{"compound": "Cu₂In₂MgS₅", "space_group": "P1, triclinic", "system": "Cm order", "method": "DFT (PBEsol)", "volume [Å³/atom]": 21.2}
{"compound": "S₂Se₂SnTi", "space_group": "P1̄, triclinic", "method": "rev-vdW-DF2", "remark": "doubtful: it relaxed to a cell whose proportions differ from the given one's by over 8%", "volume [Å³/atom]": 22.9}
{"compound": "TiMo3Se2Te6", "space_group": "P3m1", "method": "rev-vdW-DF2", "volume [Å³/atom]": 24.5}
{"compound": "BrCl₅Cs₂Ni", "space_group": "I4mm, tetragonal", "system": "-1.2% biaxial strain in the (001) plane", "method": "PET-OMat-S (machine-learned potential)", "volume [Å³/atom]": 31.9}
{"compound": "V2In", "space_group": "Cmcm", "method": "r2SCAN+D3(BJ)-ATM", "volume [Å³/atom]": 15.6}
{"compound": "antiperovskite InLa₃N", "system": "+1.5% biaxial strain in the (001) plane", "experimental value": "unstrained InLa3N (Pm-3m): volume = 26.96 Å³/atom (diffraction)", "method": "SCAN", "volume [Å³/atom]": 27.4}
{"compound": "MgPb₃S₂SeTe", "space_group": "I4mm, tetragonal", "system": "+1.6% uniaxial strain along [110]", "method": "CHGNet 0.3.0 (machine-learned potential)", "volume [Å³/atom]": 29.0}
{"compound": "chalcopyrite silver thioaluminate", "system": "+2% biaxial strain in the (100) plane", "experimental value": "unstrained AgAlS2 (I-42d): volume = 20.80 Å³/atom (diffraction)", "method": "PBEsol+D3", "volume [Å³/atom]": 20.7}
{"compound": "Al₃CoPt₂", "space_group": "P4/mmm, tetragonal", "method": "MACE-MPA-0 (machine-learned potential)", "volume [Å³/atom]": 13.6}
{"compound": "V5Se2S2", "space_group": "C2/m", "system": "+1.2% biaxial strain in the (001) plane", "method": "HSE12s", "volume [Å³/atom]": 14.6}
{"compound": "Cu₂MgS₄Si", "space_group": "Pmn2₁, orthorhombic", "experimental value": "volume = 18.83 Å³/atom (293 K, diffraction)", "method": "DFT (PBEsol)", "volume [Å³/atom]": 18.3}
{"compound": "N₆SSb₄", "space_group": "Pnnm, orthorhombic", "method": "DFT (r2SCAN)", "volume [Å³/atom]": 21.4}
{"compound": "Au₂PbSn₃Sr₃", "space_group": "P1, triclinic", "system": "Cm order with 67% unlike pairs", "method": "DFT (PBEsol)", "volume [Å³/atom]": 28.3}
{"compound": "Al₂As₅In₄P", "space_group": "P3m1, trigonal", "method": "DFT (PBEsol)", "volume [Å³/atom]": 25.9}
{"compound": "AgZn₅", "space_group": "I4/mcm, tetragonal", "method": "PET-MAD-S 1.6 (machine-learned potential)", "volume [Å³/atom]": 16.2}
{"compound": "N₅O₂Ta₂Y₃", "space_group": "I4/mmm, tetragonal", "system": "at 10 GPa", "method": "DFT (PBEsol)", "volume [Å³/atom]": 12.6}
{"compound": "Na₄NbO₁₂Ta₃", "space_group": "Im3̄m, cubic", "method": "DFT (r2SCAN)", "volume [Å³/atom]": 12.3}
{"compound": "PdPtSi₂", "space_group": "P2₁/m, monoclinic", "system": "+2.4% biaxial strain in the (010) plane", "method": "optB88-vdW", "volume [Å³/atom]": 15.8}
{"compound": "PdTe2", "space_group": "P-3m1", "experimental value": "volume = 23.90 Å³/atom (113 K, diffraction)", "method": "DFT (PBEsol)", "volume [Å³/atom]": 24.0}
{"compound": "CrFe₂Mn₅Mo₄", "space_group": "C2/m, monoclinic", "method": "DFT (PBEsol)", "volume [Å³/atom]": 12.0}
{"compound": "CmS₂", "space_group": "P2₁/m, monoclinic", "system": "-0.8% uniaxial strain along [001]", "method": "DFT (PBEsol)", "volume [Å³/atom]": 19.5}
{"compound": "Au₃Cu", "space_group": "Pmmn, orthorhombic", "system": "-0.8% biaxial strain in the (001) plane", "experimental value": "unstrained Au3Cu (Pm-3m): volume = 15.76 Å³/atom (diffraction)", "method": "SevenNet-l3i5 (machine-learned potential)", "volume [Å³/atom]": 16.7}
{"compound": "indium monoarsenide", "space_group": "P6₃/mmc, hexagonal", "experimental value": "InAs (F-43m): volume = 27.79 Å³/atom (diffraction)", "method": "hybrid DFT (HSE06)", "volume [Å³/atom]": 23.1}
{"compound": "In₂NbO₈Ta", "space_group": "P2, monoclinic", "method": "LAK", "volume [Å³/atom]": 12.5}